DFT-HSE06 run on SnTeH2 [R-3m] finished: calculated VBM–CBM gap = 0.00 eV
HSE12 run on HfTaMg2 [P4/mmm] finished: calculated VBM–CBM gap = 0.00 eV
DFT-PBEsol run on V2CSn MAX phase [P63/mmc] finished: calculated VBM–CBM gap = 0.00 eV
LAK run on tetragonal Ag-Co-Al compound AgCo₂Al₃ [No. 123] finished: calculated VBM–CBM gap = 0.00 eV
HSEsol run on PbB2ZrS5O [P1] finished: calculated VBM–CBM gap = 2.28 eV
optB88-vdW run on tetragonal Ba-Ca-La-Cu compound BaCaLa₂Cu [No. 123] finished: calculated VBM–CBM gap = 0.00 eV
B3LYP run on cubic titanium ruthenium telluride (TiRuTe) [No. 216] finished: calculated VBM–CBM gap = 2.08 eV
DFT-HSE06 run on triclinic Ag₂Mg₂In₂TeSe₅ [No. 1] finished: calculated VBM–CBM gap = 1.21 eV
DFT-HSE06 run on tetragonal Ta-Nb compound Ta₃Nb₄ [No. 139], +1.5% biaxial strain in the (110) plane finished: calculated VBM–CBM gap = 0.00 eV
BEEF-vdW run on tetragonal lanthanum platinum gallium nitride (LaPtGaN) [No. 129] finished: calculated VBM–CBM gap = 0.00 eV
DFT-HSE06 run on trigonal strontium vanadium palladium oxide (SrV₂PdO₈) [No. 147] finished: calculated VBM–CBM gap = 3.43 eV
DFT-PBEsol run on chalcopyrite ZnSnP₂ [No. 122] finished: calculated VBM–CBM gap = 0.81 eV; vs experiment: band gap = 1.45 eV (chalcopyrite)
r2SCAN0 run on Ca2AlBiO6 [I4/m] finished: calculated VBM–CBM gap = 4.21 eV
DFT-HSE06 run on tetragonal Rh-Cu-In compound Rh₃Cu₂In [No. 123], on the lattice of Rh3Zn2In finished: calculated VBM–CBM gap = 0.00 eV
DFT-PBEsol run on trigonal Cs₂La₂SSe₃ [No. 156] finished: calculated VBM–CBM gap = 2.13 eV
DFT-HSE06 run on tetragonal barium ruthenium nickel arsenide (BaRuNiAs₂) [No. 119] finished: calculated VBM–CBM gap = 0.00 eV
r2SCAN+D3(BJ)-ATM+SOC run on triclinic AgAuN₄Te₂ [No. 2], +1.5% uniaxial strain along [010] finished: calculated VBM–CBM gap = 0.29 eV
DFT-r2SCAN run on monoclinic LuGa₃SiGe₃O₁₄ [No. 12] finished: calculated VBM–CBM gap = 1.94 eV
DFT-HSE06 run on trigonal lanthanum copper indium oxide (LaCu₂InO₄) [No. 164], +3% biaxial strain in the (0001) plane, other dimensions held finished: calculated VBM–CBM gap = 1.27 eV
HSE12 run on cubic Ti-Au-Zn compound TiAuZn₂ [No. 216] finished: calculated VBM–CBM gap = 0.00 eV
WC run on trigonal TlGeSbCl₆ [No. 149], on the lattice of TlGeSbBr6 finished: calculated VBM–CBM gap = 2.52 eV
r2SCAN0+SOC run on SrNa2SiS3Se [Cm] finished: calculated VBM–CBM gap = 4.95 eV
SCAN+rVV10 run on Li4CuNBr2 [Immm] finished: calculated VBM–CBM gap = 1.43 eV
SCAN run on hexagonal tungsten telluride (WTe₂) [No. 187] finished: calculated VBM–CBM gap = 1.11 eV; vs experiment: WTe2 (6-layer polytype, Pmn21): band gap = 0.03 eV (film, doped, 2 layers, 10 K, ARPES)
DFT-HSE06 run on trigonal mercury zinc telluride (HgZn₂Te₃) [No. 156] finished: calculated VBM–CBM gap = 1.07 eV
HISS run on BaAg2TiF8 [P2/m], at 2 GPa finished: calculated VBM–CBM gap = 4.29 eV
GW (G0W0@LDA) run on antifluorite Na₂Se finished: calculated VBM–CBM gap = 3.36 eV
LDA+SOC run on MgCaTe2 [P4/mmm] finished: calculated VBM–CBM gap = 0.00 eV
DFT (LDA) run on monoclinic nickel aluminum fluoride (NiAlF₆) [No. 12] finished: calculated VBM–CBM gap = 0.19 eV
HLE16 run on ZrTiGe2O8 [Immm], at 5 GPa finished: calculated VBM–CBM gap = 1.69 eV
DFT-HSE06 run on tetragonal Pd-Zn-In-Sn compound Pd₄Zn₂InSn [No. 123] finished: calculated VBM–CBM gap = 0.00 eV
DFT-HSE06 run on trigonal Ag₂TeF₆ [No. 162] finished: calculated VBM–CBM gap = 3.06 eV